| crystal | symmetry | system | method | remark | result | measured |
|---|---|---|---|---|---|---|
| C15 CaPd2 | - | (331) surface | r²SCAN | - | E_surf 1.2 J m⁻² | - |
| Li2Ni2GaAlO6 | C2 | - | Boltzmann equation in r²SCAN+U | - | coherence fraction κ_C/κ_L at 300 K (r2SCAN+U, BTE) 6.21 %; mean phonon Γ/ω (r2SCAN+U, 300 K) 2.3 % | - |
| α-cristobalite GeO2 | P41212 | - | HSE06 | - | calculated minimum direct energy gap 5.45 eV; calculated E_gap with SO coupling 5.45 eV | GeO2 (rutile, P42/mnm): band gap 4.68 eV, band gap 4.68 eV (10 K, optical absorption) |
| CsKSe3 | Cmc21 | - | r²SCAN+rVV10 | - | ρ 4.06 g/cm^3; energy above the convex hull of competing phases 3 meV/atom; atomization energy per atom 2.94 eV per atom | - |
| MnSb4O12 | P1 | - | r²SCAN+U | - | V/N 12 Å³ per atom | - |
| Ca2InTaO6 | R3 | - | HSE06 | - | calculated band gap 5.8 eV | - |
| KSc3Se4 | P63/mmc | - | r²SCAN | - | modulus of elasticity in shear 33 GPa; Young's modulus (Y) 84 GPa | - |
| BiAl(BO3)2 | R-3 | - | r²SCAN0 | - | calculated band gap 6.7 eV | - |
| Co7Ni3 | Amm2 | - | r²SCAN, for the best-conducting or the mean polarisation | above a zero of ε1 at 6.51 eV that is too damped to count | lowest plasmon resonance energy (max-conductivity or avg. polarization) 12.16 eV | - |
| CdZn3Te4 | P-43m | - | a calculation of effective masses (r²SCAN on HSE06's structure, without spin-orbit coupling) | - | vertical energy spacing from the valence band edge to the next band below 0.00 eV | - |
| Zr2CuSb3 | P-4m2 | - | r²SCAN+rVV10, for the best-conducting or the mean polarisation | above a zero of ε1 at 1.25 eV that is too damped to count | lowest plasmon resonance energy (max-conductivity or avg. polarization) 16.94 eV | - |
| Cu2Al2TeS3 | C2 | - | phonons at Γ and the response to a field (r²SCAN) | - | ε_static as supplied to AMSET 8.8; effective POP energy 48 meV | - |
| Mn5Ge | Cmmm | - | r²SCAN | - | bandwidth of hyperbolic dispersion 0.00 eV; chroma 3; lightness in CIE L*a*b* colour space 76; color coordinate a* -2; color coordinate b* 2; lowest plasma energy E_p over electric-field directions 3.28 eV | - |
| MnAlF5 | Cmcm | - | HSE06 | - | calculated minimum direct energy gap 6.07 eV; ρ 3.44 g/cm^3; energy above the convex hull of competing phases 8 meV/atom | MnAlF5 (Ama2): density 3.52 g/cm³ (pycnometry) |
| alpha-MgSO4 | - | - | r²SCAN+U+rVV10 | - | ΔE_f -2.2 eV per atom | formation enthalpy -1284.9 kJ/mol (298 K) |
| Nb8TlC4 | C2/m | - | r²SCAN | - | plasma energy ħω_p (r2SCAN) 2.84 eV; ρ(300 K) for 8 nm × 8 nm wire from r2SCAN 53.8 μΩ-cm; phonon contribution to the resistivity at 77 K (Ziman formula, r2SCAN meta-GGA) 7.94 μΩ-cm; electron transport lifetime τ_tr at 300 K (Drude model, r2SCAN) 9.2 fs; temperature coefficient of the phonon-limited resistivity at 300 K in r2SCAN 0.398 % per K; ratio of the largest to the smallest principal resistivity 2.30 | - |